crystal  symmetry  measured  theory  remark  result
monoclinic CdCl<sub>2</sub>·2H<sub>2</sub>O  C2/m, No. 12  -  r²SCAN+rVV10 shifted to the HSE06 gap  -  refractive index at long wavelengths 1.66; electronic permittivity 2.77; refractive index at 589 nm 1.68; birefringence at long wavelengths 0.090; birefringence at 589 nm 0.096; Abbe number 47
orthorhombic Ca<sub>3</sub>Sn<sub>4</sub>  Immm, No. 71  -  DFT (r2SCAN)  -  interband ε2 (0.5 eV) 20; interband ε2 (0.75 eV) 15; interband ε2 (1 eV) 16; interband ε2 (1.25 eV) 15; interband ε2 (1.5 eV) 9.5; interband ε2 (2 eV) 16
tetragonal MnPdPt<sub>4</sub>As  P4/mmm, No. 123  -  DFT (r2SCAN)  -  calculated band gap 0.00 eV
C6H6O3  P-1  -  r²SCAN+rVV10  -  distance to the next valence band 0.73 eV
rhombohedral Na<sub>3</sub>Rh<sub>3</sub>GeO<sub>8</sub>  R-3m, No. 166  -  DFT (r2SCAN)  -  electron effective mass 0.91 m_e
triclinic CuC<sub>12</sub>N<sub>4</sub>H<sub>8</sub>Br<sub>2</sub>  P-1, No. 2  volume = 12.29 Å³/atom (298 K, diffraction)  r²SCAN+rVV10  -  volume 11.6 Å³/atom
monoclinic Sr<sub>2</sub>GaSnN  P2<sub>1</sub>/m, No. 11  -  r²SCAN+rVV10  -  absorption of a small sphere in water (400 to 700 nm) 13 μm²/μm³; absorption of a small sphere in water (700 to 1350 nm) 3.3 μm²/μm³
tetragonal BaFe<sub>2</sub>C<sub>2</sub>  I4/mmm, No. 139  -  DFT (r2SCAN)  -  nearest neighbours (Fe–C) 1.93 Å; nearest neighbours (Ba–C) 3.24 Å
monoclinic Ba<sub>7</sub>Pt<sub>5</sub>  C2/m, No. 12  -  DFT (r2SCAN)  -  bulk modulus 32 GPa
monoclinic NpSe<sub>2</sub>I<sub>2</sub>  C2/m, No. 12  -  r²SCAN+rVV10 shifted to the HSE06 gap  -  refractive index at long wavelengths 2.47; electronic permittivity 6.08; refractive index at 589 nm 2.67; birefringence at long wavelengths 0.203; birefringence at 589 nm 0.651; onset of direct absorption at 1 per μm 1.69 eV
monoclinic Ba<sub>2</sub>Pd<sub>6</sub>InBi  C2/m, No. 12  -  DFT (r2SCAN)  -  interband ε2 (0.5 eV) 36; interband ε2 (0.75 eV) 32; interband ε2 (1 eV) 28; interband ε2 (1.25 eV) 19; interband ε2 (1.5 eV) 20; interband ε2 (2 eV) 20
monoclinic LaYRu<sub>2</sub>Si<sub>4</sub>  Pm, No. 6  -  DFT (r2SCAN)  -  nearest neighbours (Ru–Si) 2.35 Å; nearest neighbours (Y–Si) 2.93 Å; nearest neighbours (La–Si) 3.04 Å
tetragonal Zr<sub>4</sub>RhZn  I422, No. 97  -  DFT (r2SCAN)  -  calculated band gap 0.00 eV
CaAgIn  P-62m  -  DFT (r2SCAN)  -  plasma frequency 4.73 eV; rms Fermi velocity 6.35 ×10⁵ m/s; resistivity times mean free path 15.4 ×10⁻¹⁶ Ω m²; lowest plasma frequency 4.22 eV; highest plasma frequency 5.60 eV; resistivity times mean free path along best axis 11.4 ×10⁻¹⁶ Ω m²
rhombohedral K<sub>2</sub>CaMnI<sub>6</sub>  R-3, No. 148  -  r²SCAN+U+rVV10  -  formation energy -1.44 eV/atom
monoclinic LaP<sub>5</sub> (lanthanum pentaphosphide)  P2<sub>1</sub>/m, No. 11  -  DFT (r2SCAN)  -  volume 22.1 Å³/atom
Th3P4-type Th<sub>3</sub>As<sub>4</sub>  -  -  r²SCAN+rVV10  -  shear modulus 57.5 GPa; Young's modulus 146 GPa; Poisson ratio 0.27; density 9.47 g/cm³; hydrostatic bulk modulus 105 GPa; universal anisotropy index 0.02
monoclinic NbSbSe<sub>4</sub>  C2/m, No. 12  -  r²SCAN+rVV10  metallic, and in good metals electrons carry most of the heat  bulk over shear modulus 1.45; longitudinal sound speed 3.36 km/s; transverse sound speed 2.01 km/s; mean sound speed 2.23 km/s; Debye temperature 226 K; minimum lattice thermal conductivity 0.48 W/(m K)
monoclinic CoPd<sub>2</sub>Te<sub>4</sub>  C2/m, No. 12  -  DFT (r2SCAN)  -  states at Fermi level with spin-orbit coupling 0.57 per eV per atom
monoclinic NaTlWS<sub>4</sub>  P2<sub>1</sub>/m, No. 11  -  r²SCAN+rVV10  -  volume 26.4 Å³/atom
tetragonal Mg<sub>2</sub>ZrS<sub>4</sub>  P4<sub>1</sub>22, No. 91  -  r²SCAN shifted to the HSE06 gap  -  calculated onset above band gap 0.49 eV; onset of direct absorption at 10 per μm 3.31 eV; direct absorption at 589 nm 0.00 per μm; efficiency of an ideal solar cell 0.5 μm thick by direct absorption 6.0 %
monoclinic MnNiSb<sub>6</sub>  C2/m, No. 12  -  DFT (r2SCAN)  -  mean Bader basin volume (Mn) 13.8 Å³; mean Bader basin volume (Ni) 14.4 Å³; mean Bader basin volume (Sb) 29.1 Å³
rhombohedral LaAl<sub>3</sub>Ge<sub>3</sub>  R-3, No. 148  -  DFT (r2SCAN)  -  bulk modulus 64 GPa
thio-LISICON Li<sub>4</sub>GeS<sub>4</sub>  -  -  DFT (r2SCAN)  -  electrons per atom (filled shells, Ge 4s) 1.2; band centre from the valence band top (filled shells, Ge 4s) -9.37 eV; electrons per atom (filled shells, Ge 4p) 2.2; electrons per atom (filled shells, S 3p) 5.0; band centre from the valence band top (filled shells, S 3p) -1.53 eV